Simulation summary

When ZrCu2Ni2Ga (No. 44) (+1% biaxial strain in the (001) plane) is calculated with HSE06, the calculated band gap is 0.00 eV.
In experiments on unstrained FeGe (hexagonal kagome (CoSn type), P6/mmm), the band gap is 0 eV (metallic, no gap). When kagome iron germanide (+1.5% biaxial strain in the (10-10) plane) is calculated with PBEsol+DMFT, the calculated band gap is 0.00 eV.
When CdI2-type silicon disulfide (+1.5% biaxial strain in the (0001) plane) is calculated with LDA, the calculated band gap is 1.06 eV.
When Cd2SiS4 (No. 121) (+2% uniaxial strain along [100]) is calculated with r2SCANh, the calculated band gap is 3.17 eV.
We ran HSE06 on In2GaN3 (No. 164) (at 5 GPa) and found that its calculated band gap is 1.70 eV.
When Al4B2N4AsP (No. 8) is calculated with HSE06, the calculated band gap is 1.37 eV.
We ran HSE06 on SnHfO4 (No. 47) and found that its calculated band gap is 3.84 eV.
When Ca5Mg (No. 189) is calculated with PBEsol, the calculated band gap is 0.00 eV.
We ran M06-SX on Rb2HgSe (No. 225) (on the lattice of Cs2HgSe) and found that its calculated band gap is 2.48 eV.
When AgMgSn (No. 107) (on the lattice of AgInSn) is calculated with r2SCAN+SOC, the calculated band gap is 0.00 eV.
We ran optB88-vdW on ordered InAs0.625Sb0.375 (No. 160) and found that its calculated band gap is 0.00 eV.
We ran HSE06 on NaCa2PO (No. 123) and found that its calculated band gap is 1.84 eV.
In experiments on unstrained LuVO4 (I41/amd), the band gap is 3.87 eV (luminescence excitation spectra). We ran HSE06 on scheelite-type lutetium orthovanadate (-2.4% biaxial strain in the (110) plane) and found that its calculated band gap is 4.03 eV.
When YSeO3F (No. 11) (+1.5% uniaxial strain along [100]) is calculated with evGW0@PBEsol, the calculated band gap is 6.69 eV.
We ran DD-RSH-CAM on NaLiCdO2 (No. 156) and found that its calculated band gap is 3.46 eV.
When RuCu (No. 99) is calculated with HSE12, the calculated band gap is 0.00 eV.